First-principles data

## ScHfN₂ (P6₃/mmc)
HSE06 results
remark: without LO-TO splitting
highest phonon wavenumber at q = 0 (without LO–TO splitting): 630 1/cm

## ordered Sr₀.₅Ca₀.₅Sc₂O₄ (F4̄3m)
PBEsol results
directionally averaged hole effective mass (harmonic mean): 1.540 m₀
G_Hill: 44.50 GPa
VRH Young's modulus: 120.7 GPa
highest phonon frequency at q = 0 for the cell used in the calculation: 635.6 1/cm
mixing energy relative to CaSc₂O₄ and SrSc₂O₄ in the Fd3̄m structure: 3.217 meV/atom
νH: 0.356

## ZrWS2Te2 (P3m1), at 6 GPa
rVV10 results
density of states within about 0.2 eV of the Fermi energy: 0.536 states/eV per atom

## Ti₂TaMo₃ (Cmmm)
LDA results
density of states within about 0.2 eV of the Fermi energy: 1.384 states/eV per atom

## Sc₂O₂S (P3̄m1), -4.5% uniaxial strain along [0001], other dimensions held
PET-OMat-S+D3(BJ) (machine-learned potential) results
E(ε) − E(0): 20.78 meV/atom
σ (uniaxial, tension positive): -11.65 GPa

## W₂MoS₅Te (Cm)
HSE06+D3(BJ) results
calculated band-gap energy: 1.54 eV

## LaPd₃Au₂ (P6/mmm), on the lattice of SrPd3Au2
r2SCAN results
average distance from each atom to its closest neighbor: 2.819 Å
average La-site bond length (18 nearest neighbors): 3.430 Å

## WAs₂ (C2/m), +2% uniaxial strain along [010]
r2SCAN results
lowest zone-center optical phonon frequency (negative if imaginary): 121.8 1/cm

## ZrIr₂Ni (P4/mmm)
HSE12s results
elastic-constant Debye temperature TD: 408.0 K

## Pt (Fm-3m), +0.5% biaxial strain in the (110) plane
WC results
V/N: 15.2 Å^3/atom
measured: unstrained Pt (Fm-3m): volume = 15.08 Å³/atom (diffraction)

## GeAs2S2Te2 (R3m)
r2SCAN+rVV10 results
remark: without LO-TO splitting
highest phonon wavenumber at q = 0 (without LO–TO splitting): 274 1/cm

## CaLa₂Se₃ (P3̄m1)
WC results
density of states within about 0.2 eV of the Fermi energy: 0.472 states/eV per atom

## ordered CuGaSe₀.₅Te₁.₅ (C2), -1.2% biaxial strain in the (001) plane
PET-OMat-S (machine-learned potential) results
V/N: 26.4 Å^3/atom

## ordered Si₀.₅Ge₀.₁Sn₀.₄ (R3m), at 4 GPa
PBEsol results
remark: without LO-TO splitting
highest phonon wavenumber at q = 0 (without LO–TO splitting): 479 1/cm

## InGa₃Al₂P₆ (Pmm2)
PBEsol results
remark: doubtful
orientationally averaged electronic relative permittivity εr,∞: 9.940
lattice thermal conductivity (κxx + κyy + κzz)/3 at room temperature: 29.47 W/(m K)
mean κ_lat of the monoisotopic crystal at room temperature: 29.89 W/(m K)
polarization-averaged long-wavelength refractive index: 3.153

## In3Ga2P2As3 (C2)
TASK results
directionally averaged hole effective mass (harmonic mean): 0.163 m₀

## Ba₂SrNa (Cmmm), on the lattice of Ba2SrCa
OFR2 results
density of states within about 0.2 eV of the Fermi energy: 1.308 states/eV per atom

## BNbO4 (F-43m)
PBEsol results
remark: doubtful
me*: 2.59 m₀

## PtNiSi (F4̄3m)
HSE06 results
remark: doubtful: it includes the strain energy of another functional's geometry
formation enthalpy: -0.67 eV atom⁻¹

## ordered Sn₀.₅Si₀.₅P (I4̄2d)
PBEsol results
lowest zone-center optical phonon frequency (negative if imaginary): 56.32 1/cm

## K₃AuSe₂ (R3̄c)
PBEsol results
static dielectric constant: 7.1

## ordered In₀.₂Al₀.₈Sb₀.₆As₀.₄ (I4̄m2)
HSE06 results
remark: without LO-TO splitting
highest phonon wavenumber at q = 0 (without LO–TO splitting): 355 1/cm

## LaAu₂Zn₂ (I4/mmm), +1.5% uniaxial strain along [001]
r2SCAN results
unit cell dimension a: 4.152 Å
lattice parameter c: 12.11 Å
mass density: 10.55 g/cm3
average distance from each atom to its closest neighbor: 2.756 Å
smallest first-neighbour distance of lanthanum: 3.258 Å
longest La–X distance (X = first-shell neighbor): 3.258 Å

## MgNb₂S₆ (C2/m)
MACE-MPA-0 (machine-learned potential) results
remark: doubtful: it relaxed to a cell whose proportions differ from the given one's by over 8%
K0: 21 GPa